Calculated properties

At the PET-OMAD-S (machine-learned potential) level, AgZnIn2 [#166] ((0001)-plane biaxial strain: -1.2%) shows a volume per atom of 19.8 Å³ per atom.
According to DFT (PBEsol), LuRhIn5 [#123] has a reflectance at 589 nm of 59.13 %, an optical constant n at 589 nm of 3.365, an optical extinction coefficient at a wavelength of 589 nm of 3.726, an optical constant n at 193 nm of 0.915 and an optical extinction coefficient at a wavelength of 193 nm of 2.306.
At the DFT (r2SCAN) level, Cu shows a stiffness matrix element C44 of 91.16 GPa, a Hill-averaged Poisson ratio of 0.342, a polycrystalline longitudinal sound velocity of 5.075 km s⁻¹, a polycrystalline transverse sound velocity of 2.490 km s⁻¹ and a Debye temperature from elastic wave velocities of 369.0 K. When it is measured, the C44 is 75.4 GPa (at room temperature, by averaging published measurements, on single crystals), the Poisson's ratio is 0.34 (fcc, 298 K), the longitudinal speed of sound is 5 km/s (298 K), the transverse speed of sound is 2325 m/s (293 K) and the Debye temperature is 340 K (fcc).
At the rev-vdW-DF2 level, Mo5S2Se4Te4 [P3m1] shows a density ρ of 6.977 g/cm³, a mean nearest-neighbor separation of 2.585 angstrom, a lattice constant a of 3.357 angstrom, a cell length c of 33.42 angstrom and an average nearest-neighbor distance at the 6-coordinate Mo site of 2.610 angstrom.
At the PET-OMat-S (machine-learned potential) level, LiMgLa2Ru2Si4 [C222] shows a volume per atom of 18.5 Å³ per atom.
According to rev-vdW-DF2, Nb2SnReSe8 [Cm] (remark: doubtful: the average over energy may be far from the value at the Fermi level itself, and can even change the other way) has a DOS near EF (about ±0.4 eV) of 0.421 states/eV per atom.
According to DFT (r2SCAN), Rb3SF [#221] has a lowest photon energy hν with α ≥ 10 μm⁻¹ of 3.835 eV, a reflectance at 589 nm of 9.765 %, an optical constant n at 589 nm of 1.909, an optical extinction coefficient at a wavelength of 589 nm of 0.000, an optical constant n at 193 nm of 1.116 and an optical extinction coefficient at a wavelength of 193 nm of 0.699.
At the SevenNet-l3i5 (machine-learned potential) level, RuNi4Al5 [#123] (+1.5% strain along the [001] axis, no transverse cell relaxation) shows an E(ε) − E(0) of 1.768 meV atom⁻¹ and a σ_uniaxial (tensile > 0) of 2.994 GPa.
According to DFT (PBEsol), SrWO4 [#13] ([001] axis strained uniaxially by +3%) has a lattice constant a of 5.327 angstrom, a b-axis length of 5.727 angstrom, a cell length c of 5.492 angstrom, a density ρ of 6.674 g/cm³, a mean nearest-neighbor separation of 1.942 angstrom and a minimum distance from O to its nearest neighbors of 1.786 angstrom. As measured, unstrained SrWO4 (scheelite, I41/a) has a density of 6.35 g/cm³ (calculated from X-ray cell).
At the SevenNet-0 (machine-learned potential) level, Ag3AsO4 [#15] shows a compression modulus of 55 GPa.
According to SOGGA, Ba2LuRuO6 [#225] (starting from the P-1 structure) (remark: not the ground state; doubtful: differences from other cells or methods may come from unequal k-meshes, smearings or other settings) has a maximum spin magnetic moment on a single atom of 1.828 μ_B. When Ba2LuRuO6 (Fm-3m) is measured, the ordered moment is 2.06 μB (for Ru, by neutron diffraction).
At the PET-OMAD-S+D3(BJ) (machine-learned potential) level, Cu2I4BrCl [#6] shows a volume per atom of 27.3 Å³ per atom.
According to DFT (r2SCAN), Na2BaSrB2O6 [#12] (ordered, space group C2/m, 60% unlike pairs) (remark: doubtful) has a harmonic average of the effective mass of holes over crystal directions of 4.932 m_0.
According to PBEsol+DMFT, Li2MnGeSe4 [I-42m] has a largest long-lived d-shell local moment in the paramagnetic state of 4.805 μ_B and a largest unscreened (instantaneous) d-shell local moment of 4.826 μ_B.
According to hybrid DFT (HSE06), Ga2Al5Sb7 [R3m] (+1% biaxial strain in the (0001) plane) has a calculated minimum vertical band gap of 1.065 eV.
According to DFT (PBEsol), YPd2Bi [Fm-3m] has a DOS near EF (about ±0.4 eV) of 0.341 states/eV per atom.
At the WC level, VCu8 [#139] (remark: not the ground state) shows a net magnetic moment μ of 0.27 Bohr magnetons per atom.
According to rSCAN, CsRbTeSe [#156] has a conduction-band effective mass of 0.34 m_0.
At the PET-OMat-S (machine-learned potential) level, Fe4CoMn3 [#123] shows a compression modulus of 102 GPa.
At the DFT (r2SCAN) level, a sheet of TaSSe (remark: doubtful) shows a work function of 5.86 eV.
According to DFT (r2SCAN), CoGe2 [#140] has a compression modulus of 151 GPa.
According to MS-PBEl, SrNbPSe2 [P4/mmm] has an E_f of -0.82 eV per atom.
At the hybrid DFT (HSE06) level, Zn3STe2 [#156] ([1-100] axis strained uniaxially by -0.5%) shows an average strain perpendicular to the loading direction of 0.147 %.
At the MACE-MPA-0 (machine-learned potential) level, Ti2AuAg [#25] shows a lowest optical phonon frequency at Γ (imaginary shown as negative) of 64.12 1/cm.
According to hybrid DFT (HSE06), Mg4La4N4SO3 [Cm] (+3% biaxial strain in the (001) plane) has a calculated electronic band gap of 1.75 eV.
According to DFT (r2SCAN), Co5Ru4 [#139] has an E_f of 0.19 eV per atom.
According to rev-vdW-DF2, As4Se2S3 [#15] has a lowest photon energy hν with α ≥ 10 μm⁻¹ of 1.435 eV, a reflectance at 589 nm of 41.39 %, an optical constant n at 589 nm of 3.941, an optical constant n at 193 nm of 1.593 and an optical extinction coefficient at a wavelength of 193 nm of 1.870.
According to HSE03, CuCd2ScTe4 [#121] has a calculated minimum vertical band gap of 2.046 eV and a harmonic average of the effective mass of holes over crystal directions of 3.407 m_0.
At the SOGGA level, Nb6MoPd [I4/mmm] (-1.5% biaxial strain in the (110) plane) shows a DOS near EF (about ±0.2 eV) of 0.776 states/eV per atom.
According to DFT (r2SCAN), Y3GeN [#221] has a volume per atom of 20.9 Å³ per atom.
According to CHGNet 0.3.0 (machine-learned potential), MgCd3Se4 [#12] ([100] axis strained uniaxially by +2%) has a volume per atom of 23.6 Å³ per atom.
At the DFT (PBEsol) level, CuGaSeS [#81] shows a calculated electronic band gap of 0.52 eV. Measurements on CuGaSeS (I-42d) find an optical gap of 1.92 eV (temperature not clearly stated, probably 77 K, absorption).